Task: estimate the LDA result for Al3P2As in Imm2, orthorhombic (+1.6% biaxial strain in the (001) plane).
Answer: mean atomic volume 21.2 Å³/atom

Q: What does r²SCAN give for hafnium zirconium tin nitride (HfZrSnN) in P-6m2, hexagonal?
A: The mean atomic volume is 17.0 Å³/atom.

Q: What does PET-OMAD-S (machine-learned potential) give for barium silver silicide (Ba2AgSi) in R3m, rhombohedral?
A: The mean atomic volume is 39.5 Å³/atom.

Task: estimate the LDA result for CoCN2 in P63/mmc, hexagonal.
Answer: mean atomic volume 8.3 Å³/atom

Q: What does SG4 give for francium rubidium sulfide (FrRbS4) in C2/m, monoclinic?
A: The mean atomic volume is 29.5 Å³/atom.

Task: estimate the LDA result for Pb2CdSe2Te in P-3m1, trigonal.
Answer: mean atomic volume 27.1 Å³/atom

Task: estimate the MACE-MPA-0 (machine-learned potential) result for SiZr2TiO8 in Cmm2, orthorhombic.
Answer: mean atomic volume 11.2 Å³/atom

Task: estimate the PET-MAD-S 1.6 (machine-learned potential) result for sphalerite-type CdSe (-1% biaxial strain in the (110) plane).
Answer: mean atomic volume 28.5 Å³/atom
As measured, unstrained CdSe (P63mc) has a volume of 28.05 Å³/atom (diffraction).

Q: What does GGA-PBEsol give for strontium zirconium manganese oxide (Sr2ZrMnO6) in Fm-3m, cubic (remark: not the ground state)?
A: The mean atomic volume is 12.2 Å³/atom.

Task: estimate the HSE result for the Au-Ag-Sn compound AuAgSn4 in P4/mmm, tetragonal.
Answer: mean atomic volume 25.5 Å³/atom

Q: What does SG4 give for CdSbP in P1?
A: The mean atomic volume is 25.4 Å³/atom.

Q: What does LDA give for Ag3PS4 in Pmn21, orthorhombic (+1% biaxial strain in the (001) plane)?
A: The mean atomic volume is 20.0 Å³/atom.
In experiments on unstrained Ag3PS4 (Pmn21), the volume is 21.32 Å³/atom (diffraction).

Q: What does HSE give for BaLaAuS2Se in Cmcm, orthorhombic?
A: The mean atomic volume is 27.5 Å³/atom.

Task: estimate the HISS result for Ca4S3Se in P4/mmm (at 1.5 GPa).
Answer: mean atomic volume 23.3 Å³/atom

Q: What does r2SCAN+D3(BJ) give for H6O2ICl in R3m, rhombohedral?
A: The mean atomic volume is 13.8 Å³/atom.

Q: What does r²SCAN give for MgAl2SiO6 in R-3, rhombohedral?
A: The mean atomic volume is 8.9 Å³/atom.

Q: What does PET-MAD-S 1.6 (machine-learned potential) give for silver bismuth fluoride (AgBiF4) in I41/amd, tetragonal (+2.4% biaxial strain in the (001) plane)?
A: The mean atomic volume is 15.6 Å³/atom.

Q: What does r2SCAN+rVV10 give for CdI2-type VI2 (+3% uniaxial strain along [1-100])?
A: The mean atomic volume is 32.7 Å³/atom.

Task: estimate the r²SCAN result for LiBa2SbO in P4/mmm.
Answer: mean atomic volume 27.4 Å³/atom

Task: estimate the GGA-PBEsol result for cobalt platinum palladium silicide (Co2PtPdSi2) in P4mm, tetragonal (+0.75% uniaxial strain along [110]).
Answer: mean atomic volume 12.4 Å³/atom

Q: What does SevenNet-0 (machine-learned potential) give for the Ti-Mn-Pd compound Ti3Mn2Pd in P4/mmm, tetragonal?
A: The mean atomic volume is 14.0 Å³/atom.

Task: estimate the LDA result for calcium iridium nickel phosphide (CaIrNiP2) in I-4m2, tetragonal.
Answer: mean atomic volume 14.6 Å³/atom

Task: estimate the r²SCAN result for the Be-Os-Pb compound BeOsPb in I4mm, tetragonal.
Answer: mean atomic volume 16.1 Å³/atom

Task: estimate the r²SCAN result for BaSr2ZrSn2O9 in P3m1.
Answer: mean atomic volume 13.9 Å³/atom